Calculated properties

formula	space group	system	method	remark	result	lab value
La12Ni6Zn	Im-3	-	r2SCAN	-	volume per atom 28 Å3/atom	-
LaCoC2	Amm2	-	the RPA on formation and cohesion (on r²SCAN's orbitals)	from ferromagnetic hcp Co	RPA-calculated E_form -0.28 eV atom⁻¹	-
hP12-WB2	P63/mmc	-	r2SCAN	-	net magnetic moment μ 0.0 μB per atom	-
Mn2SbO2(AsO4)	Pnma	-	r²SCAN+U	-	volume per atom 14 Å3/atom	-
SrAu3Ge	P4/nmm	(001) face	r2SCAN	-	E_surf 0.8 J/m2	-
Al5C3N	P6_3mc	-	r2SCAN	-	calculated energy gap 1.1 eV	Al5C3N (alloy, P63/mmc): band gap 2.2 eV
Ba3SnRuO7	I4mm	-	r2SCAN	-	ΔHf -2.4 eV atom⁻¹	-
Ag2MgGeO4	Pc	(010) face	r2SCAN	-	E_surf 0.8 J/m2	-